Calculated properties

Compound	Space group	System	Method	Remark	Result	measured
Si5Ge2CSn2	Imm2	-	PBEsol	-	V/N 20.8 Å³ per atom	-
rhombohedral lithium niobate	R3c, rhombohedral	[0001] axis strained uniaxially by +1.6%	GW (G₀W₀@PBE)	-	computed minimum direct band gap 5.020 eV	unstrained LiNbO3 (R3c): smallest direct gap = 4.0 eV (single crystal, 298 K, direct transition)
ordered Ba0.5Sr0.5HfO3	Pmm2, orthorhombic	-	PBEsol	-	formation energy per atom -3.47 eV per atom	-
gallium(II) sulfide (GaS)	-	atomically thin sheet, biaxial strain ε_∥ = +2.4%	PET-OMat-S (machine-learned potential)	-	strain energy 9.469 meV per atom; mean in-plane 2D stress (positive = tensile) 2.082 N/m	-
Si4C	C2/m, monoclinic	under 9 GPa pressure	PBEsol	-	density of states within about 0.2 eV of the Fermi energy 0.099 states/eV per atom	-
Mg6S3Se2Te	P3m1	-	HSE03	-	computed band gap 2.01 eV	-
Pt3Al4	C2/m, monoclinic	-	PBEsol	-	formation energy per atom -0.74 eV per atom	-
ReSnS2Te2	Imm2, orthorhombic	-	r2SCAN	-	density of states within about 0.4 eV of the Fermi energy 0.363 states/eV per atom	-
MgZn2O3	P3m1, trigonal	-	PBE	-	computed minimum direct band gap 1.216 eV	MgZn2O3 (alloy, P63mc): band gap = 3.99 eV (film, optical transmission)
Mg3ZnO4	Imma	-	HSE06@PBE	doubtful: the step to a band edge, which was taken from another method's bands, may not hold here	computed band gap 4.19 eV	-
MgPb	P4/mmm, tetragonal	(001) plane strained biaxially by +2.4%	PBE	-	unit-cell edge length a 3.784 Å; c-axis length 3.697 Å; calculated density 7.263 g cm⁻³; average nearest-neighbor distance 3.252 Å; shortest bond length from Pb to its first coordination sphere 3.252 Å; d_max from Pb to its first coordination shell 3.784 Å	-
octalithium plumbate (Li8PbO6)	R-3, rhombohedral	shear strain of +6.75% between the [1-100] and [0001] directions	HSE06@PBE	-	computed minimum direct band gap 4.102 eV	-
α-bismuth monoiodide	-	shear strain of +2.4% between the [010] and [100] directions	PBE+D3(BJ)	-	strain energy 1.220 meV per atom; shearing stress (τ) 0.416 GPa	-
ordered CoS0.5Se0.5	P4mm, tetragonal	-	PBE	doubtful: it includes the strain energy of another functional's geometry	formation energy per atom -0.32 eV per atom	-
2H-tungsten ditelluride	-	(0001) plane strained biaxially by -3%	rev-vdW-DF2	doubtful	computed minimum direct band gap 1.002 eV	-
wurtzite beryllium oxide	P6_3mc, hexagonal	(0001) plane strained biaxially by +0.5%	r2SCAN	-	V/N 7.0 Å³ per atom	unstrained BeO (P63mc): volume = 6.90 Å³/atom (diffraction)
Fe7Pt	Cmmm	on the lattice of Fe7Co	PBE	-	density of states within about 0.2 eV of the Fermi energy 0.931 states/eV per atom; near-E_F spin polarization 23.09 %; largest local magnetic moment (spin contribution) 2.500 μB	-
rhombohedral Bi2Se3	R-3m	-	GFN1-xTB (tight binding)	-	lowest zone-center optical phonon frequency (negative if imaginary) 46.19 cm-1	-
α-Ga4GeO8	C2/m, monoclinic	(010) plane strained biaxially by +2%	PBEsol	-	d_max from Ga to its first coordination shell 2.138 Å; (010) out-of-plane strain -1.168 %	-
GeSiO4	Imm2	-	r2SCAN	-	d_max from O to its first coordination shell 1.730 Å	-
Cs2YAsSe	P-6m2, hexagonal	-	SevenNet-l3i5+D3(BJ) (machine-learned potential)	-	elastic tensor component C11 39.07 GPa; elastic tensor component C12 38.99 GPa; elastic tensor component C13 4.81 GPa; elastic tensor component C33 12.90 GPa; elastic tensor component C44 2.26 GPa	-
Sb2S2Te	I4/mmm, tetragonal	-	WC	doubtful	density of states within about 0.2 eV of the Fermi energy 0.150 states/eV per atom	-
ordered Sn0.5Ge0.25Si0.25O2	P2/m, monoclinic	under biaxial strain of +4.5% in the (001) plane, other dimensions fixed	PBE	-	CBM effective mass 0.16 mₑ	-
AlB2-type NbB2	P6/mmm	-	PBEsol	-	V/N 9.1 Å³ per atom	-